First-principles data

erbium nickel antimonide Er2NiSb2 [No. 160] by DFT-PBEsol → volumetric mass density 9.05 g/cc, DOS(EF) 0.18 per eV per atom
calcite-type gallium orthoborate by r2SCAN+rVV10 → formation energy from the elements -2.40 eV per atom
iridium cadmium boride Ir4Cd2B3 [No. 25] by r2SCAN+rVV10 → magnetic moment 0.00 μB per atom
zinc beryllium aluminum fluoride ZnBeAlF7 [No. 11] by DFT-r2SCAN → formation energy ΔEcp relative to the most competing phases 38 meV/atom
sodium lutetium titanium oxide NaLuTiO4 [No. 113] by r2SCAN+rVV10 → cell volume per atom 12.1 A^3/atom
CuAlP2S6 [No. 147] by HSE06+D3 → formation energy from the elements -0.55 eV per atom
zirconium technetium silicide ZrTcSi [No. 189] by DFT-PBEsol → cell volume per atom 15.7 A^3/atom
calcium zinc arsenide CaZn2As2 [No. 164] by r2SCAN+rVV10 → cell volume per atom 20.5 A^3/atom [experiment: volume 21.03 Å³/atom (diffraction)]
actinium palladium bismuth telluride AcPdBiTe [No. 129] by DFT-PBE → formation energy from the elements -0.93 eV per atom
TiOBr2 [C2/m] by r2SCAN+rVV10 → cell volume per atom 21.6 A^3/atom
barium copper phosphide BaCuP [No. 194], (10-12) slab by r2SCAN+rVV10 → surface energy per unit area 0.80 J/m^2
lithium thorium lead antimonide LiThPbSb [No. 129] by r2SCAN+rVV10 → magnetic moment 0.00 μB per atom
NaPt3P [P4/nmm] by DFT-r2SCAN → cell volume per atom 17.0 A^3/atom
cesium cadmium oxide Cs10Cd2O7 [No. 2] by DFT-r2SCAN → calculated band-gap energy 1.66 eV
lithium magnesium tantalum oxide LiMgTa4O12 [No. 47], (1 0 0) slab, another cut by DFT-r2SCAN (remark: may be polar) → surface energy per unit area 1.08 J/m^2
neodymium zinc titanium oxide Nd2ZnTiO6 [No. 14] by DFT-HSE06 (remark: 4f levels left out) → calculated band-gap energy 4.71 eV